First-principles data

Formula	Symmetry	Case	observed	Method	Remark	Result
wurtzite aluminum nitride	-	-	band gap 6.2 eV (2H, 300 K)	LAK	-	computed smallest direct band-gap energy Eg,dir 5.35 eV
Na6Si3OS8	P2_1/c	-	-	PBE0	-	formation enthalpy -1.3 eV atom⁻¹
sodium trititanate (Na2Ti3O7)	P2_1/m	on the r2SCAN structure	optical gap 3.7 eV (pristine, undoped, UV-vis diffuse reflectance)	CAM-B3LYP	-	computed smallest direct band-gap energy Eg,dir 7.99 eV
pyrite-type zinc disulfide	-	on the r2SCAN structure	band gap 2.7 eV	PBE0	-	computed band-gap energy 3.2 eV
Tl3AsSe3	R3m	on the r2SCAN+rVV10 structure	band gap 1.3 eV	G0W0@r2SCAN, plus r2SCAN's shift by spin-orbit coupling	-	computed band-gap energy 1.2 eV
Zn2CaN2	P-3m1	-	-	HSE	-	formation enthalpy -0.4 eV atom⁻¹
tetragonal bismuth oxide iodide	P4/nmm	-	-	LAK	without LO-TO splitting	highest optical phonon frequency at Γ 435 cm-1
LaOs2	P63/mmc	-	-	AM05	-	spin magnetic moment μS on the osmium atom 0.00 μ_B
Zn2CaP2	P-3m1	-	a = 4.038, c = 6.836 Å (diffraction)	OFR2	-	a 3.991 Å; c-axis lattice parameter 6.741 Å
CaC2-type barium peroxide	-	-	a = 3.79 Å (C11)	BLYP	-	a 3.893 Å; c-axis lattice parameter 7.046 Å
bcc potassium	-	-	C44 1.9 GPa (300 K)	vdW-DF3-opt2	-	single-crystal elastic constant C33 4.4 GPa; single-crystal elastic constant C44 2.9 GPa; single-crystal elastic constant C66 2.9 GPa
chalcopyrite copper gallium sulfide	-	-	-	r2SCAN+D4	-	single-crystal elastic constant C33 123 GPa; single-crystal elastic constant C44 54.8 GPa; single-crystal elastic constant C66 55.3 GPa